First-principles data

Within HSE06 hybrid DFT, SrB₁₂H₁₂ (strontium dodecahydro-closo-dodecaborate) (P31c) is found to have a computed least direct gap of 7.16 eV and a computed band gap with spin-orbit coupling of 7.11 eV.
Measurements on WS2 (P-6m2) find an optical gap of 1.97 eV (film, 1 layer, optical absorption edge). Measurements on WS2 (P63/mmc) find a smallest direct gap of 2.0 eV (300 K, A exciton transition energy, exciton binding not added). Within HSE06 hybrid DFT, WS₂ (tungsten disulfide) (P6̄m2) is found to have a computed least direct gap of 2.27 eV, a computed band gap with spin-orbit coupling of 1.59 eV and a computed least direct gap with spin-orbit coupling of 2.02 eV.
PtAg2Au (C2/m) was studied in r2SCAN meta-GGA, where its unscreened plasma energy of free electrons equals 6.91 eV, its least unscreened plasma energy over polarisations equals 6.61 eV, its plasmonic quality −ε1/ε2 at 633 nm equals 0.53, its sunlight absorbed by an opaque piece equals 33 %, its daylight through a 10 nm film equals 32 % and its width of hyperbolic range equals 0.00 eV.
Ni₂IrSe₆ (C2/m) was studied in r2SCAN+rVV10, where its resistivity times mean free path along worst axis equals 44.5 ×10⁻¹⁶ Ω m².